Computed values

formula	space group	system	method	remark	result	measured
orthorhombic LuLaO3	-	-	PBEsol	-	E_f -3.5 eV per atom	-
SrYZn4	Immm	-	HSE06	-	calculated electronic band gap 0.0 eV	-
MoNi6Zn	P4/mmm	on the lattice of MoPd6Zn	HSE06	doubtful: the average over energy may be far from the value at the Fermi level itself, and can even change the other way	DOS within ~0.2 eV of EF 0.552 states/eV per atom	-
AgGaSi5	P4/mmm	-	HSE06	-	mean atomic volume 17 Å3/atom	-
Li4NCl	R-3m	+1% biaxial strain in the (0001) plane	GLLB-SC	doubtful	electron effective mass m* 0.46 m0	-
tetragonal Ag4RuTi3	P4/mmm	-	PBEsol	-	DOS within ~0.2 eV of EF 0.787 states/eV per atom; DOS spin polarization near EF 1.76 %; elastic modulus C11 159.7 GPa; elastic modulus C12 174.0 GPa; elastic modulus C13 130.1 GPa; elastic modulus C33 179.3 GPa	-
hexagonal AlAgTi	P63/mmc	-	HSE06	-	bulk modulus K 120 GPa	-
orthorhombic Cs2H2FI3	Fmm2	-	HSE06	-	E_f -1.3 eV per atom	-
Li2GeMoN4	I-4	-	r²SCAN	-	calculated lowest direct bandgap 2.030 eV	-
B1 InN	-	+4.5% [110]/[001] shear strain	HSE06	-	calculated electronic band gap 0.9 eV	InN (phase not stated): band gap = 0.7 eV (298 K, low doping, approximate)
trigonal Al2SrGe2O8	P-3	-	SevenNet-l3i5 (machine-learned potential)	-	elastic modulus C44 27.32 GPa; VRH Poisson's ratio 0.313; polycrystalline P-wave velocity 6.014 km/s; S-wave velocity of the polycrystalline material 3.140 km/s; θD from the mean sound velocity 423.1 K	-
cubic AlPdTiLi	F-43m	-	PBEsol	-	elastic modulus C44 113.5 GPa; VRH Poisson's ratio 0.245; polycrystalline P-wave velocity 6.435 km/s; S-wave velocity of the polycrystalline material 3.738 km/s; θD from the mean sound velocity 511.1 K	-
MgZn2SSe2	Cm	-	PBEsol	without LO-TO splitting	highest-frequency Γ mode without LO–TO splitting 337 cm-1	-
Nb2MoS6	Cm	-	r²SCAN+D3(BJ)	-	calculated electronic band gap 0.0 eV	-
tetragonal PtK2H4	I4/mmm	-	LDA	-	E_f -0.5 eV per atom	-
VZn3	Fm-3m	-	SevenNet-0 (machine-learned potential)	-	mean atomic volume 14 Å3/atom	VZn3 (Pm-3m): volume = 14.24 Å³/atom (diffraction)